Calculated properties

PBE predicts that monoclinic AsAu2Li in C2, #5 has an enthalpy of formation of -0.33 eV/atom. PBE gives c-LiS2Ti a D_calc of 3.11 g/cc, a formation energy with respect to competing phases of 36 meV atom⁻¹, a cohesive energy of the solid of 4.66 eV/atom and a total DOS at the Fermi energy of 0.59 per eV per atom. r2SCAN gives hexagonal Co7Ga in P-6m2, #187 a net spin moment of 1.52 μB per atom. r²SCAN+U predicts that triclinic AsLiMn2O6 in P-1, #2 has a net spin moment of 0.00 μB per atom. Experimentally, As2BaMn2 (I4/mmm) has an ordered moment of 3.88 μB (tetragonal ThCr2Si2-type, for Mn, 10 K, neutron powder diffraction). r2SCAN gives tetragonal As2BaMn2 in I4/mmm, #139 a largest site-resolved magnetic moment of 3.94 μB, a spontaneous magnetization of 0.00 T and an E(lowest non-FM order) − E(FM) of -441.3 meV per magnetic atom. r²SCAN+D4 gives orthorhombic F2OS in Pnma, #62 an enthalpy of formation of -1.63 eV/atom. AFQMC on cohesion (with the RPA's size correction) gives rhombohedral Al2B2BaO7 in R32, #155 an auxiliary-field QMC cohesive energy E_coh of 6.45 eV/atom and a ratio of the correlation contribution to the total cohesive energy of 26 %. PBEsol gives orthorhombic AlPtSc in Pnma, #62 an enthalpy of formation of -1.14 eV/atom. r2SCAN predicts that orthorhombic CaO6 in Pmm2, #25 has a D_calc of 2.57 g/cc, a formation energy with respect to competing phases of 277 meV atom⁻¹ and a cohesive energy of the solid of 3.40 eV/atom. HSE06 gives NaSc(CO3)2 in R-3 a calculated smallest valence-to-conduction band separation at the same k-point of 6.28 eV. PBEsol+DMFT at 600 K with a fixed double counting, paramagnetic predicts that Heusler Co2SiV (double counting: fixed, kelvin: 600) has a charge gap of the paramagnetic DMFT solution of 0.0 eV, a DMFT mass enhancement of 1.9, a Sommerfeld coefficient γ per formula unit from DMFT of 39.6 mJ/(mol K²), a maximum single-axis long-lived local moment of the paramagnetic phase from DMFT of 0.6 μB and a largest DMFT instantaneous local moment m_inst along the spin quantisation axis of 1.84 μB. r2SCAN gives monoclinic Li2MgO6Ti2 in C2/m, #12 a D_calc of 3.51 g/cc and a cohesive energy of the solid of 5.86 eV/atom. r2SCAN gives hexagonal BeScSi in P-6m2, #187 a K0 of 105 GPa. Experiment gives AlO4Ta (C2/m) a volume of 11.73 Å³/atom (diffraction). PBE predicts that monoclinic AlO4Ta in C2, #5 has a cell volume per atom of 11.7 Å^3/atom. HSE06 gives orthorhombic AsCr4O16Sb3 in Pmm2, #25 a HSE06 band gap reduction on ferromagnetic spin alignment of 0.25 eV and a FM-state bandgap (HSE06) of 2.32 eV. As measured, AgGaS2 (I-42d) has a volume of 21.30 Å³/atom (diffraction). r2SCAN gives tetragonal AgGaS2 a cell volume per atom of 21.5 Å^3/atom.